Simulation summary

crystal, space group, case, theory, remark, result, measured
tetragonal Mo6AgC, P4mm, -, r2SCAN meta-GGA, -, energy of formation 0.06 eV/atom, -
tetragonal CuBS2, P-42m, -, HSE06 hybrid DFT, -, theoretical band gap 2.02 eV, "CuBS2 (I-42d): optical gap = 3.61 eV (at an unstated temperature, by diffuse reflectance, on a powder)"
BaSn2, P-3m1, start: HSE06, G0W0@HSE06 with spin-orbit coupling, -, margin of the class by G0W0 0.90 eV; inversion energy by G0W0 (negative if inverted) -1.55 eV; lasting inversion energy by G0W0 -0.90 eV, -
hexagonal Sc2Zr4Be6Si3B3, P-62m, -, r2SCAN meta-GGA, -, theoretical band gap 0.00 eV, -
beta-NbO(PO4), Pnma, -, DD-RSH-CAM with spin-orbit coupling, -, theoretical band gap 5.43 eV, -
SrCoSc2S6, P63/mcm, -, r2SCAN meta-GGA, the magnetic order is undecided, largest atomic moment 1.14 μB; magnetisation 0.00 T, -
TiN, P63/mmc, -, r2SCAN meta-GGA, -, volume 11.1 Å³/atom, TiN (Fm-3m): volume = 9.51 Å³/atom (diffraction)
Tl6SeS2, P31m, (0001) surface, r2SCAN+rVV10, -, surface energy 0.21 J/m2, -
monoclinic Ba2Ir2S5, P2_1/m, -, r2SCAN meta-GGA, -, energy of formation -1.18 eV/atom, -
PdMoO4, Pc, -, r2SCAN meta-GGA, -, energy of formation -1.44 eV/atom, -
triclinic SnMoO5, P-1, -, r2SCAN+rVV10, -, volume 12.1 Å³/atom, -
monoclinic ScAlSe3, P2_1/m, no spin, r2SCAN+rVV10, -, density 4.06 g/cm³; cohesive energy 4.68 eV/atom, -
tetragonal TaGe9, I-4, -, r2SCAN meta-GGA, -, density 5.84 g/cm³; energy above competing phases 359 meV/atom; cohesive energy 3.99 eV/atom; states at Fermi level 0.25 per eV per atom, -
trigonal ordered In0.5Al0.5N, P3m1, no spin, r2SCAN+rVV10, -, energy of formation -0.79 eV/atom, -
rhombohedral ZrCo3, R-3m, (01-18) slab, r2SCAN meta-GGA, -, surface energy 2.32 J/m2, -
trigonal ZrTaV2Se6, P3, -, r2SCAN+rVV10, the magnetic order is undecided, net moment 0.21 μB/atom, -
FeF3, P6/mmm, -, r2SCAN meta-GGA, -, bulk modulus 85 GPa, "FeF3 (R-3c): bulk modulus = 12 GPa (powder, high-pressure energy-dispersive X-ray diffraction)"
tetragonal LuMnCoSi2, P4/nmm, -, DFT (PBEsol), -, energy of formation -0.76 eV/atom, -
triclinic WSe5, P-1, -, r2SCAN+rVV10, -, density 6.55 g/cm³; energy above competing phases 30 meV/atom; cohesive energy 3.93 eV/atom, -
tetragonal Cs9TaAs8I6, P4, (211) slab, r2SCAN+rVV10, perhaps lowered by a distortion, surface energy 0.21 J/m2, -
tetragonal NbCrGe, P4/nmm, -, r2SCAN meta-GGA, -, energy of formation -0.32 eV/atom, -
monoclinic TlCd5O(OH)6F5, Pm, -, derived from G0W0@HSE06, -, widening of HSE06's gap by G0W0 1.06 eV, -
SrCaV2O6, Pmc21, -, r2SCAN meta-GGA, -, density 4.90 g/cm³; energy above competing phases 16 meV/atom; cohesive energy 6.04 eV/atom; states at Fermi level 0.27 per eV per atom, -
hexagonal Hf3Si5, P-6m2, -, r2SCAN meta-GGA, -, net moment 0.00 μB/atom, -